DFT results

[DFT (PBEsol)] alpha-titanium [#194], -0.5% [11-20] uniaxial strain: near-Fermi-level density of states (DOS, window half-width ≈ 0.2 eV) = 1.129 states/eV per atom, ⟨vF⟩ = 2.695 10⁵ m/s, strain energy = 0.202 meV/atom, longitudinal stress in uniaxial tension (+) or compression (−) = -0.710 GPa
[vdW-DF3-opt1] TaIr [#123]: near-Fermi-level density of states (DOS, window half-width ≈ 0.2 eV) = 0.726 states/eV per atom, ⟨vF⟩ = 6.509 10⁵ m/s, Voigt–Reuss–Hill shear modulus = 117.2 GPa, Hill-averaged Young's modulus = 310.4 GPa, elastic stiffness c11 = 481.9 GPa, elastic stiffness c12 = 164.5 GPa
[optB88-vdW] NbSnSSe3 [#156]: near-Fermi-level density of states (DOS, window half-width ≈ 0.2 eV) = 0.671 states/eV per atom
[r2SCAN+rVV10] tetracobalt nitride [#221]: near-Fermi-level density of states (DOS, window half-width ≈ 0.2 eV) = 0.970 states/eV per atom, electron spin polarization in an energy window around EF = -79.57 %, maximum local spin moment = 2.098 Bohr magnetons [observed: Co4N (Pm-3m): ordered moment 1.48 μB (film, for Co, 300 K, XMCD)]
[hybrid DFT (HSE06)] CoPt2NiSi2 [#160], under biaxial strain of +0.75% in the (0001) plane: near-Fermi-level density of states (DOS, window half-width ≈ 0.2 eV) = 0.209 states/eV per atom, strain energy = 1.214 meV/atom, average in-plane normal stress (+ tensile, − compressive) = 1.824 GPa
[r2SCAN-L] Lu3GeSe2 [Immm]: near-Fermi-level density of states (DOS, window half-width ≈ 0.2 eV) = 0.262 states/eV per atom
[rSCAN] Cu3Au-type PtNi3: near-Fermi-level density of states (DOS, window half-width ≈ 0.2 eV) = 1.266 states/eV per atom, ⟨vF⟩ = 2.917 10⁵ m/s, electron spin polarization in an energy window around EF = -75.34 %, maximum local spin moment = 0.838 Bohr magnetons
[vdW-DF2] Sn2Ge4SiC [Fmm2]: near-Fermi-level density of states (DOS, window half-width ≈ 0.2 eV) = 0.103 states/eV per atom
[DFT (r2SCAN)] Mo3CuAl2 [#38] (remark: doubtful: it relaxed to a cell whose proportions differ from the given one's by over 8%): near-Fermi-level density of states (DOS, window half-width ≈ 0.2 eV) = 0.733 states/eV per atom, Drude ħω_p (rms average over x, y and z) = 3.398 eV, orientation-averaged ρλ product = 14.06 10⁻¹⁶ Ω m²
[mBEEF] TiTa4 [R-3m], -3.6% biaxial strain in the (0001) plane, other dimensions held: near-Fermi-level density of states (DOS, window half-width ≈ 0.2 eV) = 1.413 states/eV per atom, strain energy = 65.63 meV/atom, average in-plane normal stress (+ tensile, − compressive) = -17.45 GPa
[WC] CoPt2Ni [#10], ε_biax = +2.4% in the (001) plane, all other strains zero: near-Fermi-level density of states (DOS, window half-width ≈ 0.2 eV) = 1.370 states/eV per atom, ⟨vF⟩ = 2.743 10⁵ m/s, electron spin polarization in an energy window around EF = -71.05 %, maximum local spin moment = 1.995 Bohr magnetons
[WC] AlB2-type zirconium boride [#191]: near-Fermi-level density of states (DOS, window half-width ≈ 0.2 eV) = 0.109 states/eV per atom
[DFT (PBEsol)] Ti6Al2C [#225]: near-Fermi-level density of states (DOS, window half-width ≈ 0.2 eV) = 1.256 states/eV per atom, electron spin polarization in an energy window around EF = -29.74 %, Voigt–Reuss–Hill shear modulus = 38.24 GPa, Hill-averaged Young's modulus = 104.8 GPa, elastic stiffness c11 = 153.3 GPa, elastic stiffness c12 = 125.8 GPa
[DFT (PBEsol)] Ga4AlN2As3 [#160], using the Ga4AlN2P3 cell parameters: near-Fermi-level density of states (DOS, window half-width ≈ 0.2 eV) = 0.107 states/eV per atom
[hybrid DFT (HSE06)] Ga3AlN2As2 [#8]: near-Fermi-level density of states (DOS, window half-width ≈ 0.2 eV) = 0.081 states/eV per atom
[DFT (PBEsol)] MgPd3Ni2 [P-3m1]: near-Fermi-level density of states (DOS, window half-width ≈ 0.2 eV) = 1.272 states/eV per atom, electron spin polarization in an energy window around EF = -60.10 %, elastic stiffness c11 = 274.0 GPa, elastic stiffness c12 = 134.8 GPa, elastic stiffness c13 = 89.28 GPa, elastic stiffness c33 = 291.6 GPa